Computed values

HSE06 hybrid DFT predicts that hexagonal AgAlO2 (P63/mmc, #194) has a theoretical E_g of 2.88 eV. In the lab, AgAlO2 (Pna21) shows a band gap of 2.95 eV (powder).
r2SCAN meta-GGA gives monoclinic GePb2Pd2 (Cm, #8) a total magnetic moment per atom of 0.00 μB/atom.
r2SCAN meta-GGA gives a (0001)-oriented surface of trigonal Al9Ca2Co4Si5 (P-3m1, #164) (spin polarization neglected) a surface energy γ of 1.13 J/m².
r2SCAN+rVV10 gives orthorhombic Al2LaLuO6 (Pmn21, #31) a theoretical smallest valence-to-conduction band separation at the same k-point of 5.62 eV.